Calculated properties

Crystal; Space group; Case; Theory; Calculated smallest direct gap [eV]; measured
indium aluminum phosphide InAl2P3; Pmm2, orthorhombic; +3% [010] uniaxial strain, lateral dimensions fixed; HSE06@PBE; 2.102; -
AsF5; I4/m, tetragonal; -; PBE+D3(BJ); 3.777; -
hafnium zirconium selenide HfZrSe4; P-3m1, trigonal; -; PBE0@PBE; 2.681; -
barium scandium tantalum oxide Ba2ScTaO6; P4/mmm, tetragonal; -; WC; 1.233; Ba2ScTaO6 (Fm-3m): band gap = 4.66 eV (powder, diffuse reflectance)
beta-HgS; -; -; r²SCAN0; 1.168; HgS (F-43m): optical gap = 0.54 eV (film, absorption edge from transmission and reflection)
Ga6TeSe2S3; -; freestanding sheet, +0.8% uniaxial strain along the shortest lattice vector; HSE06@PBE; 2.665; -
rutile-type ZrO2; -; -; GW (G0W0 from PBEsol); 5.106; ZrO2 (monoclinic, P21/c): smallest direct gap = 5.3 eV (electron energy loss spectroscopy)
ScSnSbTe4; -; freestanding sheet; HSE03; 0.755; -
SnSi4C5; P3m1, trigonal; pressurized to 3 GPa; HSE06@PBE; 3.201; -
tungsten molybdenum sulfide WMoS4; -; freestanding sheet; HSE06@PBE; 2.262; -
magnesium zinc tungsten oxide MgZnW2O8; P2, monoclinic; -; RPBE; 3.216; -
sodium yttrium fluoride NaYF4; R-3m, rhombohedral; -; HSE06; 8.843; -
strontium hafnium titanium oxide Sr3HfTi2O9; P4/mmm, tetragonal; -; HSE06; 3.562; -
cesium fluoride CsF; P63/mmc, hexagonal; -; GW (G0W0 from LDA); 7.687; -
BaFCl; P4/nmm; -1.5% biaxial strain in the (100) plane; HSE06@PBE; 6.809; -
zinc-blende BSb; -; -; PBE; 3.040; -